Crystal	Space group	Case	Theory	Remark	Result	observed
In3BP3As	Cm	-	HISS	-	volume 21.8 Å³/atom	-
Ba2AuP	R3m, No. 160	-	DFT-PBEsol	-	lowest optical phonon at the zone centre (negative if imaginary) 53.67 cm⁻¹	-
MgBiS2I	C2/m, No. 12	-	hybrid DFT (HSE06)	-	calculated band gap 2.45 eV	-
CuAgHgSnSe2Te2	C2, No. 5	-	DFT (r2SCAN)	without LO-TO splitting	top optical phonon 204 cm-1	-
Cd3Hg3Se2TeS3	Cm, No. 8	-	r²SCAN+rVV10	-	energy of formation -0.46 eV/atom	-
NbPtAl2	P4/mmm, No. 123	-1.5% uniaxial strain along [001]	hybrid DFT (HSE06)	-	density of states within about 0.2 eV of the Fermi level 0.363 states/eV per atom; mean Fermi velocity 5.392 10⁵ m/s	-
MnP-type NiGe	-	-3% biaxial strain in the (001) plane, other dimensions held	DFT (r2SCAN)	without LO-TO splitting	top optical phonon 313 cm-1	-
Tl3SbS3	Cm, No. 8	-	DFT (r2SCAN)	-	volume 33.0 Å³/atom	-
CdZnSe2	P-4m2, No. 115	-	r²SCAN0	-	calculated smallest direct gap 2.759 eV	CdZnSe2 (alloy, F-43m): band gap = 2.1 eV (experimental value quoted from Adachi's 2009 compilation)
K2GaAlO4	P2/m	-	r²SCAN+rVV10	-	calculated smallest direct gap 4.804 eV	-
In3Al2P4Sb	Imm2, No. 44	+1.6% uniaxial strain along [100]	DFT-PBEsol	-	lowest optical phonon at the zone centre (negative if imaginary) 41.82 cm⁻¹	-
ScRhCuSi	F-43m, No. 216	-	OFR2	-	calculated band gap 0.00 eV	-
MgCd2Zn3Se6	P3m1	-	hybrid DFT (HSE06)	-	calculated band gap 1.85 eV	-
Zn3Se2Te	Imm2, No. 44	-	DFT-PBEsol	doubtful	mean electronic relative permittivity 8.088; long-wavelength refractive index (mean over directions) 2.844	-
Sn5S2Se2Te	R3m, No. 160	-	hybrid DFT (HSE06)	-	volume 27.6 Å³/atom	-
half-Heusler ZrPdGe	F-43m, No. 216	-	DFT (LDA)	without LO-TO splitting	top optical phonon 226 cm-1	-